Calculated properties

crystal & symmetry & system & functional & remark & result & expt. \\
\hline
AgAlSiTe₂Se₂ & C2, no. 5 & - & DFT-PBEsol & - & orientationally averaged electronic relative permittivity ε_r,∞ 9.032; orientationally averaged refractive index in the long-wavelength limit 3.005 & - \\
LiI & P-3m1 & +1% uniaxial strain along [1-100] & vdW-DF2 & without LO-TO splitting & highest phonon wavenumber at q = 0 (without LO–TO splitting) 275 cm-1 & LiI (Fm-3m): highest zone-centre phonon = 144 cm⁻¹ (film, far-infrared transmission) \\
D022 NbNi₃ & - & uniaxially strained by +2% along [001], zero transverse strain & DFT-PBEsol & - & theoretical band-gap energy 0.0 eV & - \\
LaPd2Al & R-3m & - & TM & - & enthalpy of formation -0.8 eV atom⁻¹ & - \\
CsCl-type KH & Pm3̄m, no. 221 & +2.4% (001) biaxial strain & DFT (LDA) & - & static dielectric constant κ 11 & - \\
Tl₂PtF₆ & Fm3̄m, no. 225 & - & rev-vdW-DF2 & - & theoretical smallest direct gap 2.426 eV & - \\
Cu₄TiTe₄ & I4̄2m, no. 121 & - & DFT (r2SCAN) & - & enthalpy of formation -0.4 eV atom⁻¹ & - \\
LaY2Tl3Se6 & C2/m & - & DFT (r2SCAN) & - & enthalpy of formation -1.6 eV atom⁻¹ & - \\
ZnPtAl5 & P4/mmm & - & MACE-MPA-0 (machine-learned potential) & - & average volume per atom 17 Å3/atom & - \\
TiSe & Pnma, no. 62 & - & r2SCAN+D3(BJ)-ATM+SOC & - & average volume per atom 17 Å3/atom & volume = 17.56 Å³/atom (diffraction) \\
Sr₂CaAl & P4mm, no. 99 & - & hybrid DFT (HSE06) & without LO-TO splitting & highest phonon wavenumber at q = 0 (without LO–TO splitting) 197 cm-1 & - \\
monoclinic AlNbO₄ & - & +1% (001) biaxial strain & DFT (r2SCAN) & - & unit-cell parameter a 12.26 Å; length of lattice vector b 3.804 Å; unit cell dimension c 6.449 Å; density ρ 4.268 g/cm³; average nearest-neighbor distance 1.868 Å; min. O–1NN distance 1.793 Å & AlNbO4 (C2/m): a = 12.156, b = 3.735, c = 6.489 Å (X-ray powder diffraction, on the paper's own axes) \\